Computed values

* HfZr3O8 (space group C222): WC atomic volume 14.2 Å³ per atom
* sinoite (disilicon dinitride oxide), +1.5% biaxial strain in the (001) plane: DFT (PBEsol) atomic volume 12.3 Å³ per atom [observed: unstrained Si2N2O (Cmc21): volume = 11.76 Å³/atom (diffraction)]
* Cs2NaLiS2 (space group P-4m2): DFT (PBEsol) atomic volume 27.5 Å³ per atom
* RhV8 (space group No. 139), -1.2% uniaxial strain along [001]: HSEsol atomic volume 12.6 Å³ per atom
* Zn3CdTe4 (space group No. 115), -1.6% biaxial strain in the (001) plane: DFT (PBEsol) atomic volume 29.0 Å³ per atom
* GaIrCu2 (space group No. 123): PET-OMAD-S (machine-learned potential) atomic volume 12.6 Å³ per atom
* AlNb2Ti (space group No. 131): r2SCAN meta-GGA atomic volume 17.2 Å³ per atom
* Cd3HgS2Te2 (space group No. 156): optB88-vdW atomic volume 31.4 Å³ per atom
* CuNi (space group No. 166): PET-OMat-S (machine-learned potential) atomic volume 11.2 Å³ per atom
* Hg3MgS4 (space group No. 215): rSCAN atomic volume 25.1 Å³ per atom
* HfZrZn2Cu2Al2 (space group P-4m2): WC atomic volume 15.1 Å³ per atom
* AlIn4Sb3P2 (space group No. 8), -0.5% biaxial strain in the (001) plane: r²SCAN+D4 atomic volume 29.4 Å³ per atom
* Zn4CdSe5 (space group No. 160), -1.5% biaxial strain in the (0001) plane: PET-MAD-S 1.6 (machine-learned potential) atomic volume 23.4 Å³ per atom
* 1T-HfS2 (space group P-3m1), at 8 GPa: DFT-LDA atomic volume 18.2 Å³ per atom
* TlNi2Pd (space group No. 123): HSE03 (remark: doubtful) atomic volume 15.4 Å³ per atom
* Al3Ga2InSb6 (space group No. 156), at 2 GPa: r²SCAN+D3(BJ)+SOC atomic volume 28.7 Å³ per atom
* D0c AlPt3: optB86b-vdW atomic volume 14.9 Å³ per atom
* GaAlZn2Ag2Te6 (space group No. 1), at 6 GPa: r²SCAN+D4 atomic volume 26.9 Å³ per atom
* Pb5SrTe6 (space group No. 12), at 4.5 GPa: r²SCAN+rVV10 atomic volume 31.9 Å³ per atom
* Cd3STe2 (space group Cm): PET-MAD-S 1.6 (machine-learned potential) atomic volume 31.7 Å³ per atom
* Ru4GeSi (space group P4/mmm): rev-vdW-DF2 atomic volume 15.2 Å³ per atom
* Al3CuRh2 (space group No. 156): PET-MAD-S 1.6 (machine-learned potential) atomic volume 14.0 Å³ per atom
* BiTlF6 (space group R-3): DFT (PBEsol) (remark: doubtful) atomic volume 19.4 Å³ per atom
* Cs2CdGeS4 (space group I-4): HSE06 hybrid DFT atomic volume 31.1 Å³ per atom
* Zn3AuPt2 (space group No. 123): AM05 atomic volume 14.4 Å³ per atom
* ZrBi2CaO6 (space group No. 148): DFT (PBEsol) atomic volume 15.1 Å³ per atom
* BeGePAs (space group No. 24): r2SCAN meta-GGA atomic volume 18.6 Å³ per atom
* HfSr2S4 (space group No. 55), -0.5% uniaxial strain along [010]: DFT (PBEsol) atomic volume 24.0 Å³ per atom
* Sn3SiGe4 (space group No. 38), +0.5% biaxial strain in the (100) plane: r2SCAN meta-GGA atomic volume 27.1 Å³ per atom
* LaCo3Pd2 (space group Cmmm), -2% uniaxial strain along [010]: HISS atomic volume 17.5 Å³ per atom
* SnInCuTe3Se (space group No. 1): PBE0-1/3 atomic volume 31.5 Å³ per atom
* AlBN2 (space group No. 115), at 2.5 GPa: DFT (PBEsol) atomic volume 8.0 Å³ per atom